We ran SevenNet-0 (machine-learned potential) on Cs<sub>2</sub>Pb<sub>2</sub>Cl<sub>3</sub>Br<sub>3</sub> (Pmmm) (+2.4% strain along [010], no Poisson relaxation) and found that its strain energy is 2.976 meV/atom and its uniaxial stress (tension positive) is 0.949 GPa.

When zinc-blende InAs (F-43m) (+1.5% uniaxial strain along [111]) is calculated with GGA-PBEsol, the volume per atom is 28 Å³/atom. Experimentally, unstrained InAs (F-43m) has a volume of 27.79 Å³/atom (diffraction).

We ran GGA-PBE on GaAlO<sub>3</sub> (Cm) (+1% biaxial strain in (001), no Poisson relaxation) and found that its directional harmonic mean hole mass ⟨1/m<sub>h</sub>*⟩⁻¹ is 4.463 m_e, its strain energy is 2.257 meV/atom and its average in-plane stress (tensile positive) is 3.868 GPa.

We ran PET-OMAD-S (machine-learned potential) on AuAg2Cd (Fm-3m) and found that its lowest Γ-point phonon frequency excluding acoustic modes (imaginary reported as negative) is 98.20 cm-1.

We ran PET-OMat-S+D3(BJ) (machine-learned potential) on Zn<sub>2</sub>Ga<sub>2</sub>S<sub>5</sub> (P-3m1) and found that its E<sub>form</sub> is -0.6 eV/atom.

We ran PET-OMat-S (machine-learned potential) on Pb<sub>6</sub>S<sub>3</sub>Se<sub>2</sub>Te (P2/m) (under uniaxial strain of -3% in the [100] direction) and found that its volume per atom is 29 Å³/atom.

We ran rSCAN on Ag<sub>3</sub>AuCu<sub>2</sub>Sn<sub>2</sub> (Amm2) (-2.25% biaxial strain in (001), no Poisson relaxation) and found that its calculated band gap E<sub>g</sub> is 0.0 eV.

When TeSe (Imma) is calculated with GGA-PBEsol (remark: doubtful), the energy difference ΔE with respect to the P4/mmm ordered configuration is 11.91 meV/atom.

We ran rigid-ion Morse (force field) on Mn<sub>2</sub>ZrTiO<sub>6</sub> (R3) (+1.5% biaxial strain in (0001), no Poisson relaxation) and found that its strain energy is 6.423 meV/atom and its average in-plane stress (tensile positive) is 5.584 GPa.

We ran PBE+D3(BJ) on CdI2-type hafnium disulfide (remark: doubtful) and found that its volume per atom is 22 Å³/atom.

When ThVB<sub>4</sub> (Cmmm) is calculated with LAK (remark: doubtful: it includes the strain energy of another functional's geometry), the E<sub>form</sub> is -0.7 eV/atom.

We ran rev-vdW-DF2 on MgGeO<sub>2</sub> (Cmc2<sub>1</sub>) and found that its E<sub>form</sub> is -1.9 eV/atom.

When HfMo<sub>5</sub>CN<sub>5</sub> (P3m1) (-0.75% (0001) biaxial strain) is calculated with GGA-PBEsol, the D(E) averaged from about 0.4 eV below to about 0.4 eV above E<sub>F</sub> is 0.408 states/eV per atom.

When LiNbO3-type magnesium metasilicate (under uniaxial strain of -3% in the [0001] direction) is calculated with GGA-PBE, the unit cell dimension a is 4.904 Å, the c-axis length is 12.19 Å, the theoretical density is 3.939 g/cm3, the average nearest-neighbour interatomic distance is 1.819 Å, the shortest Mg–neighbor distance in the first coordination shell is 2.013 Å and the maximum first-shell Mg–neighbour separation r<sub>max</sub> is 2.163 Å. Measurements on unstrained MgSiO3 (enstatite, Pbca) find a density of 3.2 g/cm³ (298 K).

When BST50 (Fm-3m) is calculated with GLLB-SC, the average electron effective mass is 0.75 m_e.

We ran PBE+D3(BJ) on TiSSe (P3m1) and found that its C<sub>13</sub> is 14.93 GPa, its C<sub>33</sub> is 52.97 GPa and its C<sub>44</sub> is 20.23 GPa.

We ran PET-OMat-S (machine-learned potential) on MgLi (Pm-3m) (cell parameters taken from MgAu) (remark: without LO-TO splitting) and found that its top zone-centre optical mode is 363 cm-1.

When ScInAl<sub>2</sub>N<sub>4</sub> (Imma) (Imma ordering, 46% unlike pairs) is calculated with GGA-PBEsol, the volume per atom is 10 Å³/atom.

When Pb<sub>2</sub>ZrNbO<sub>6</sub> (P4/mmm) (under uniaxial strain of +2% in the [001] direction) is calculated with GGA-PBEsol, the average transverse strain is -0.463 %.

We ran GGA-PBE on HgTiN<sub>2</sub> (P6<sub>3</sub>/mmc) (remark: doubtful: it includes the strain energy of another functional's geometry) and found that its E<sub>form</sub> is -0.3 eV/atom.

We ran rev-vdW-DF2 on La<sub>2</sub>PbHfO<sub>6</sub> (R-3) and found that its calculated band gap E<sub>g</sub> is 2.4 eV.

When Ba<sub>5</sub>Co<sub>2</sub>SbO<sub>10</sub> (P1) is calculated with PBE+U, the E<sub>form</sub> is -2.4 eV/atom.

When rock-salt scandium phosphide (Fm-3m) is calculated with GGA-PBEsol, the D(E) averaged from about 0.2 eV below to about 0.2 eV above E<sub>F</sub> is 0.133 states/eV per atom, the directionally averaged bare plasma frequency is 3.251 eV and the bulk resistivity × MFP, directional mean is 34.96 10⁻¹⁶ Ω m².

We ran HSE on Zn2In2S5 (P-3m1) (on the lattice of Zn2Ga2S5) and found that its calculated band gap E<sub>g</sub> is 0.6 eV. When unstrained Zn2In2S5 (hexagonal, three-packet polytype) is measured, the optical gap is 2.7 eV (single crystal).

When Ge<sub>3</sub>Si<sub>3</sub>N<sub>8</sub> (Pm) (under uniaxial strain of -2% in the [001] direction) is calculated with GGA-PBE, the directional harmonic mean hole mass ⟨1/m<sub>h</sub>*⟩⁻¹ is 1.189 m_e.

We ran PBE+D3(BJ) on GaBNP (P-6m2) (cell parameters taken from AlBNP) and found that its average nearest-neighbour interatomic distance is 1.823 Å and its mean distance d<sub>avg</sub> of the 3 nearest atoms from the Ga site is 1.823 Å.

When Cu3Au-type Ni<sub>3</sub>Mn is calculated with GGA-PBE (remark: doubtful), the mean Fermi speed is 2.638 10⁵ m/s.

We ran revTPSS on LaYLu<sub>2</sub>O<sub>6</sub> (Pm) (under uniaxial strain of -1% in the [100] direction) (remark: doubtful) and found that its directional harmonic mean hole mass ⟨1/m<sub>h</sub>*⟩⁻¹ is 0.998 m_e.

When NiFe (R-3m) (-0.5% uniaxial strain along [0001]) is calculated with MACE-MPA-0 (machine-learned potential), the strain energy is 0.273 meV/atom and the uniaxial stress (tension positive) is -1.533 GPa.

We ran SevenNet-l3i5 (machine-learned potential) on bcc iron and found that its volume per atom is 11 Å³/atom. As measured, it has a volume of 11.73 Å³/atom (diffraction).

We ran rSCAN on AuPdSn<sub>2</sub> (P-31m) (6 GPa) (remark: doubtful) and found that its D(E) averaged from about 0.4 eV below to about 0.4 eV above E<sub>F</sub> is 0.305 states/eV per atom.

We ran MACE-MPA-0 (machine-learned potential) on NaLiC2 (C2/c) (+1.5% biaxial strain in the (001) plane, other dimensions held) and found that its strain energy is 2.523 meV/atom and its average in-plane stress (tensile positive) is 1.794 GPa.